Calculated properties

- cubic AlF₃, (001) in-plane biaxial strain of -1%: vdW-DF-cx volume 11.8 Å³ per atom [lab value: unstrained AlF3 (R-3c): volume 10.90 Å³/atom (diffraction)]
- Sc₂AuZnGe₂ (space group No. 25): DFT (PBEsol) ρ_calc 7.976 g/cm3, mean nearest-neighbour (NN) spacing 2.603 Å, a 3.239 Å, b 4.305 Å, lattice parameter c 7.430 Å, average distance from the Zn site to its 3 nearest neighbors 2.443 Å
- GaS, freestanding sheet: DFT (PBE) average in-plane Young's modulus Y_2D 78.10 N/m
- ordered Hf₀.₅Zr₀.₅N (space group No. 187), (0001) in-plane biaxial strain of +1.6%: DFT (PBE) a 3.222 Å, lattice parameter c 5.434 Å, ρ_calc 10.12 g/cm3, mean nearest-neighbour (NN) spacing 2.297 Å, d_min(Hf–first shell) 2.291 Å, largest Hf–ligand distance in the first coordination shell 2.291 Å
- MgZrO₃ (space group No. 8), (001) in-plane biaxial strain of -3.6%: r2SCAN meta-GGA (remark: doubtful) strain energy E_s 29.97 meV atom⁻¹
- ordered Mg₀.₂₅Zn₀.₇₅O (space group No. 8): PW91 volume 12.3 Å³ per atom
- SnZrGe₂Si₂N₈ (space group No. 6), (010) in-plane biaxial strain of -3%: DFT (PBE) strain energy E_s 22.16 meV atom⁻¹, mean in-plane stress (negative in compression) -8.770 GPa
- WSi3C4 (space group P3m1): PET-MAD-S 1.6 (machine-learned potential) (remark: doubtful: the cell is unstable against strain in DFT) elastic stiffness constant C44 103.6 GPa, Poisson's ratio ν_H in the Hill approximation 0.249, longitudinal wave velocity of the polycrystalline aggregate 8.170 km/s, polycrystalline transverse sound velocity 4.720 km/s, θ_D from the mean sound velocity 703.9 K
- BiMn₂SbO₆ (space group No. 146), FM spin arrangement: DFT (PBE) net spin moment 0.80 μB/atom
- bcc Ti: r2SCAN meta-GGA volume 17.2 Å³ per atom [lab value: volume 17.68 Å³/atom (298 K, diffraction)]
- Re3MoO12 (space group P4/mmm): RPBE D(E) averaged from about 0.4 eV below to about 0.4 eV above E_F 0.190 states/eV per atom
- Ti8Al4CN3 (space group P-3m1), +2% biaxial strain in the (0001) plane, other dimensions held: LAK calculated band-gap energy 0.00 eV
- Pt₆GeSi₂ (space group No. 174): DFT (PBEsol) volume 14.6 Å³ per atom
- LiNi₂SbO₄ (space group No. 129): r2SCAN meta-GGA highest spin moment of any atom 0.940 Bohr magnetons
- CuInS₂ (space group No. 160): DFT (PBE) (remark: doubtful: it includes the strain energy of another functional's geometry) heat of formation -0.40 eV/atom [lab value: CuInS2 (I-42d): formation enthalpy -222 kJ/mol (give or take 0.034, from 902 to 1,110 K, by Knudsen-cell mass spectrometry)]
- SiGe (space group R-3m), +2% biaxial strain in the (10-10) plane: GFN1-xTB (tight binding) volume 23.7 Å³ per atom